Computed values

Crystal & Symmetry & System & experiment & Theory & Remark & Compression modulus [GPa] \\
\hline
orthorhombic FeCoPdNi & Pmmm, No. 47 & - & - & MACE-MPA-0 (machine-learned potential) & - & 181 \\
monoclinic PbSi₂N₄ & Cc, No. 9 & - & - & GFN1-xTB (tight binding) & - & 145 \\
trigonal WTi₃N₄ & P3̄m1, No. 164 & - & - & PET-MAD-S 1.6 (machine-learned potential) & - & 285 \\
tetragonal ordered ZnSe₀.₅Te₀.₅ & P4̄m2, No. 115 & - & - & Stillinger-Weber (force field) & - & 75 \\
rhombohedral ZrSi₇C₈ & R3m, No. 160 & - & - & SevenNet-l3i5 (machine-learned potential) & - & 186 \\
B1 VC & - & - & - & DFT-PBEsol & - & 331 \\
trigonal Cu₂ScGaO₄ & P3̄m1, No. 164 & - & - & SevenNet-0+D3(BJ) (machine-learned potential) & - & 138 \\
trigonal MgGeN₂ & P3m1, No. 156 & - & - & DFT-PBE & - & 128 \\
bcc Fe & - & - & bulk modulus = 170 GPa (α) & SevenNet-0 (machine-learned potential) & - & 96 \\
hexagonal ordered Si₀.₅Sn₀.₅ & P6₃mc, No. 186 & - & - & DFT-r2SCAN & - & 63 \\
cubic MnFe₃ & Pm3̄m, No. 221 & - & - & MACE-MPA-0 (machine-learned potential) & - & 103 \\
trigonal KTlI₂ & P3̄m1, No. 164 & - & - & DFT-PBEsol & - & 15 \\
trigonal HfTe₂ & P3̄m1, No. 164 & - & - & PBE+D3(BJ) & - & 32 \\
trigonal Pb₃SSeTe & P3m1, No. 156 & - & - & DFT-PBEsol & - & 52 \\
anti-NiAs-type NbN & - & - & NbN (hexagonal epsilon-NbN, P63/mmc): bulk modulus = 373.3 GPa (ceramic, 300 K, ultrasonic interferometry) & PET-OMat-S (machine-learned potential) & - & 299 \\
rhombohedral Al₆PAs₄Sb & R3, No. 146 & - & - & PET-OMAD-S (machine-learned potential) & - & 66 \\
tetragonal GePb₂ & I4̄m2, No. 119 & - & - & DFT (LDA) & - & 42 \\
cubic RbPbI3 & Pm-3m & - & - & SevenNet-l3i5 (machine-learned potential) & - & 22 \\
B2 ScAg & Pm3̄m, No. 221 & - & - & DFT-PBE & - & 81 \\
monoclinic Co₂PtNiSi₄ & Pm, No. 6 & - & - & GFN1-xTB (tight binding) & doubtful: it relaxed to a cell whose proportions differ from the given one's by over 8% & 146 \\
ZrGeO4 & Cmmm & - & ZrGeO4 (I41/a): bulk modulus = 238 GPa (high-pressure angle-dispersive powder X-ray diffraction) & DFT-PBEsol & - & 218 \\
CdI2-type MgBr2 & P-3m1 & - & - & PET-OMat-S+D3(BJ) (machine-learned potential) & - & 26 \\
trigonal ordered In₀.₅Ga₀.₅As & P3m1, No. 156 & - & - & PET-OMat-S+D3(BJ) (machine-learned potential) & - & 61 \\
tetragonal Sn₂CSi₅ & P4̄2m, No. 111 & - & - & DFT-PBEsol & - & 85 \\
trigonal Sc₃YIn₂Ga₃P₉ & P31m, No. 157 & - & - & MACE-MPA-0 (machine-learned potential) & - & 90 \\
cubic NbV₃C₄ & Pm3̄m, No. 221 & - & - & DFT-PBE & - & 298 \\
ZnSnS3 & P3m1 & started as P3m1 & - & PBE+D3(BJ) & - & 28 \\
cubic YAuAl & F4̄3m, No. 216 & - & - & DFT-PBE & - & 79 \\
tetragonal ordered Rb₁.₅K₁.₅AuO & P4̄m2, No. 115 & - & - & SevenNet-l3i5 (machine-learned potential) & - & 18 \\
orthorhombic ordered Zr₀.₅Ti₀.₅GeSi & F222, No. 22 & - & - & PET-OMat-S (machine-learned potential) & - & 116 \\
cubic Ga₄N₃P & P4̄3m, No. 215 & constrained to the Al₄N₃P lattice & - & PET-OMAD-S (machine-learned potential) & - & 180 \\
monoclinic Y₂Sc₃N₅ & C2/m, No. 12 & - & - & MACE-MPA-0 (machine-learned potential) & - & 190 \\